{"compound": "Rb2NaAs(10-10)", "space_group": "P6_3/mmc", "system": "9.3 Å film", "method": "HSEsol", "theoretical energy gap [eV]": 0.3}
{"compound": "Y3Sc2(11-20)", "space_group": "R-3m", "system": "3.4 Å film", "method": "r2SCAN+SOC", "mean density of states in a window of roughly ±0.2 eV centred on E_F [states/eV per atom]": 2.406}
{"compound": "Hf2ZrTaS8", "space_group": "P2/m", "system": "neutral vacancy on the S sublattice (site 4 of 4), 24-atom cell", "method": "rev-vdW-DF2", "mean density of states in a window of roughly ±0.4 eV centred on E_F [states/eV per atom]": 0.267}
{"compound": "VTeI", "space_group": "P2_1/m", "system": "2D sheet, 2 layers", "method": "PBEsol+SOC", "highest spin magnetic moment among all atomic sites [μB]": 1.984, "largest single-atom μ_orb (magnitude) [μB]": 0.009}
{"compound": "Ta2Nb3Ru(010)", "space_group": "Cmmm", "system": "20.4 Å film", "method": "optB88-vdW", "work function Φ [eV]": 4.2}
{"compound": "Sc4Pd2CuIn(10-10)", "space_group": "R-3m", "system": "4.1 Å film", "method": "DFT-HSE06", "work function Φ [eV]": 3.2}
{"compound": "Pd2NiTe6(10-10)", "space_group": "P-31m", "system": "11.9 Å film", "method": "PET-OMat-S (machine-learned potential)", "E_surf [J/m²]": 0.5}
{"compound": "Yb4Os7Ge6", "space_group": "Im-3m", "system": "La substituting for Yb, 1 in 8", "method": "DFT-r2SCAN", "remark": "doubtful", "avg. dopant–NN distance (12 neighbors) [angstrom]": 3.028}
{"compound": "Ba6Au3As2P", "space_group": "Immm", "method": "DFT-r2SCAN", "θ_D from the mean sound velocity [K]": 189.2}
{"compound": "YAg5Al7", "space_group": "C2", "system": "Cd substituting for Al (next to 6 Ag, 7 Al and 1 Y), 1 in 14", "method": "DFT-r2SCAN", "cell parameter a [angstrom]": 10.72, "b-axis lattice constant [angstrom]": 9.049, "unit-cell parameter c [angstrom]": 5.506, "avg. dopant–NN distance (14 neighbors) [angstrom]": 3.074, "relative variation of the volume per atom [%]": 1.034}
{"compound": "kesterite-type Cu2ZnGeS4", "system": "Te substituting for Ge, 1 in 5", "method": "B1WC", "theoretical largest E_g near the Fermi energy [eV]": 1.792, "theoretical energy gap between occupied and unoccupied states [eV]": 1.792, "experiment": "undoped Cu2ZnGeS4 (I-4): band gap 2.25 eV (single crystal, spectroscopic ellipsometry at room temperature)"}
{"compound": "Ba2Pt6GeAs", "space_group": "R-3m", "system": "(11-20) surface, 6.7 Å film", "method": "DFT-PBEsol", "mean density of states in a window of roughly ±0.2 eV centred on E_F [states/eV per atom]": 0.525}